Q: What does PBE+U give for Ca2FeNbO6 (space group R3)?
A: The maximum local magnetic moment is 3.85 μB, the volume magnetization μ_0M is 0.00 T and the energy advantage of parallel spin alignment over the best alternative arrangement is -2 meV per magnetic atom.

Q: What does r2SCAN+U give for KCrVF6 (space group Cmc21)?
A: The maximum local magnetic moment is 2.35 μB, the volume magnetization μ_0M is 0.00 T and the energy advantage of parallel spin alignment over the best alternative arrangement is -71 meV per magnetic atom.

Q: What does r2SCAN give for VMnSi4 (space group P4/mmm)?
A: The maximum local magnetic moment is 1.25 μB, the volume magnetization μ_0M is 0.00 T, the magnitude of the spin polarization at the Fermi level is 0.0 % and the energy advantage of parallel spin alignment over the best alternative arrangement is -41 meV per magnetic atom.

Q: What does PBE give for Ni2O3 (space group Pbcn)?
A: The maximum local magnetic moment is 0.65 μB, the volume magnetization μ_0M is 0.00 T, the magnitude of the spin polarization at the Fermi level is 0.0 % and the energy advantage of parallel spin alignment over the best alternative arrangement is -13 meV per magnetic atom.

Q: What does r2SCAN give for Mn6GeSbO12 (space group R3) (remark: the magnetic order is undecided)?
A: The maximum local magnetic moment is 4.08 μB, the volume magnetization μ_0M is 0.38 T, the magnitude of the spin polarization at the Fermi level is 100 % and the energy advantage of parallel spin alignment over the best alternative arrangement is -44 meV per magnetic atom.

Q: What does r2SCAN give for UTa2N2 (space group R-3m)?
A: The maximum local magnetic moment is 1.62 μB, the volume magnetization μ_0M is 0.36 T, the magnitude of the spin polarization at the Fermi level is 35 % and the energy advantage of parallel spin alignment over the best alternative arrangement is 131 meV per magnetic atom.

Task: estimate the r2SCAN+rVV10 result for Cs2NiI6 (space group Fm-3m).
Answer: maximum local magnetic moment 1.00 μB and volume magnetization μ_0M 0.07 T

Task: estimate the r2SCAN result for Sc2FeAlSi (space group Pmc21).
Answer: maximum local magnetic moment 2.16 μB, volume magnetization μ_0M 0.18 T, magnitude of the spin polarization at the Fermi level 14 % and energy advantage of parallel spin alignment over the best alternative arrangement 14 meV per magnetic atom

Task: estimate the r2SCAN+U+rVV10 result for KMnO2 (space group C2/m).
Answer: maximum local magnetic moment 3.33 μB, volume magnetization μ_0M 0.00 T and energy advantage of parallel spin alignment over the best alternative arrangement -48.1 meV per magnetic atom

Q: What does r2SCAN+U+rVV10 give for CrMoCl6 (space group R-3)?
A: The maximum local magnetic moment is 2.82 μB, the volume magnetization μ_0M is 0.41 T and the energy advantage of parallel spin alignment over the best alternative arrangement is 8.8 meV per magnetic atom.

Q: What does PBE give for ZnMnO3 (space group Pnma)?
A: The maximum local magnetic moment is 2.31 μB, the volume magnetization μ_0M is 0.00 T and the energy advantage of parallel spin alignment over the best alternative arrangement is -51 meV per magnetic atom.

Task: estimate the r2SCAN+U result for NaMnGe2O6 (space group C2/c).
Answer: maximum local magnetic moment 3.36 μB, volume magnetization μ_0M 0.40 T and energy advantage of parallel spin alignment over the best alternative arrangement 2 meV per magnetic atom
Experimentally, NaMnGe2O6 (C2/c) has an ordered moment of 1.92 μB (for Mn, 3 K, neutron powder diffraction).

Q: What does r2SCAN+U give for LiMnGaF7 (space group P-1)?
A: The maximum local magnetic moment is 3.24 μB, the volume magnetization μ_0M is 0.00 T and the energy advantage of parallel spin alignment over the best alternative arrangement is -1 meV per magnetic atom.

Q: What does r2SCAN give for Gd2Pt2Pb (space group P4/mbm)?
A: The maximum local magnetic moment is 7.04 μB, the volume magnetization μ_0M is 0.00 T, the magnitude of the spin polarization at the Fermi level is 0.0 % and the energy advantage of parallel spin alignment over the best alternative arrangement is -6 meV per magnetic atom.

Task: estimate the r2SCAN+rVV10 result for FeCl2F (space group Immm).
Answer: maximum local magnetic moment 3.81 μB, volume magnetization μ_0M 0.00 T and energy advantage of parallel spin alignment over the best alternative arrangement -76.7 meV per magnetic atom

Task: estimate the r2SCAN result for Sc3MgFe2Si4 (space group Cm).
Answer: maximum local magnetic moment 1.77 μB, volume magnetization μ_0M 0.01 T, magnitude of the spin polarization at the Fermi level 6 % and energy advantage of parallel spin alignment over the best alternative arrangement -48 meV per magnetic atom

Task: estimate the r2SCAN+U result for Mn2Fe2O5F3 (space group Amm2) (remark: the magnetic order is undecided).
Answer: maximum local magnetic moment 3.96 μB, volume magnetization μ_0M 0.28 T and energy advantage of parallel spin alignment over the best alternative arrangement -46 meV per magnetic atom

Q: What does r2SCAN+U give for CsNiF6 (space group R-3)?
A: The maximum local magnetic moment is 0.15 μB, the volume magnetization μ_0M is 0.09 T, the magnitude of the spin polarization at the Fermi level is 100 % and the energy advantage of parallel spin alignment over the best alternative arrangement is 24 meV per magnetic atom.

Task: estimate the PBE result for V3CO3 (space group Pm-3m).
Answer: maximum local magnetic moment 0.74 μB, volume magnetization μ_0M 0.11 T, magnitude of the spin polarization at the Fermi level 10 % and energy advantage of parallel spin alignment over the best alternative arrangement -5 meV per magnetic atom

Q: What does r2SCAN give for LiTiTe2 (space group P-3m1) (remark: the magnetic order is undecided)?
A: The maximum local magnetic moment is 0.93 μB, the volume magnetization μ_0M is 0.12 T, the magnitude of the spin polarization at the Fermi level is 100 % and the energy advantage of parallel spin alignment over the best alternative arrangement is 2 meV per magnetic atom.

Task: estimate the r2SCAN result for Gd3CdC (space group Pm-3m).
Answer: maximum local magnetic moment 7.03 μB, volume magnetization μ_0M 2.13 T, magnitude of the spin polarization at the Fermi level 23 % and energy advantage of parallel spin alignment over the best alternative arrangement 36 meV per magnetic atom

Q: What does r2SCAN give for Heusler Co2TiGe?
A: The maximum local magnetic moment is 1.20 μB, the volume magnetization μ_0M is 0.48 T, the magnitude of the spin polarization at the Fermi level is 100 % and the energy advantage of parallel spin alignment over the best alternative arrangement is 140 meV per magnetic atom.
Experimentally, it has a saturation moment per atom of 0.485 μB (L2_1).

Q: What does r2SCAN+rVV10 give for MgCrSb (space group P4/nmm)?
A: The maximum local magnetic moment is 3.59 μB, the volume magnetization μ_0M is 0.00 T, the magnitude of the spin polarization at the Fermi level is 0.0 % and the energy advantage of parallel spin alignment over the best alternative arrangement is -329.9 meV per magnetic atom.

Q: What does r2SCAN+rVV10 give for Gd2NCl2 (space group P-3m1) (remark: the magnetic order is undecided)?
A: The maximum local magnetic moment is 7.00 μB, the volume magnetization μ_0M is 1.60 T, the magnitude of the spin polarization at the Fermi level is 13 % and the energy advantage of parallel spin alignment over the best alternative arrangement is 0.0 meV per magnetic atom.